monoclinic InBiSe3 in P21/m, no. 11 / PBE0@PBE / theoretical band gap 1.3 eV [experiment: InBiSe3 (alloy, R-3m): band gap 0.85 eV (film, optical)]
tetragonal Ga2SbBi in I-42d, no. 122 / PBEsol+D3(BJ) / theoretical band gap 0.0 eV
zinc-blende GaN in F-43m / HSE06@PBE / theoretical band gap 2.7 eV [experiment: band gap 3.3 eV (zincblende, 0 K, direct)]
chalcopyrite CdGeP2 in I-42d, no. 122 / GGA-PBEsol / theoretical band gap 0.8 eV [experiment: band gap 1.8 eV (chalcopyrite, 298 K)]
cubic AlN in F-43m, no. 216 / HSE06@PBE / theoretical band gap 4.6 eV [experiment: band gap 5.34 eV (zincblende)]
cotunnite-type SrH2 (001) surface, 7.2 Å thick film / RPBE / theoretical band gap 3.1 eV
MnCdV2O7 in C2 / HSE06 (remark: not the ground state; doubtful: the result may owe much to the strain of another method's geometry) / theoretical band gap 1.2 eV
Zn2SeTe in P-4m2 / HSE06@PBE / theoretical band gap 1.8 eV [experiment: ZnSe0.5Te0.5 (alloy, F-43m): band gap 2.3 eV]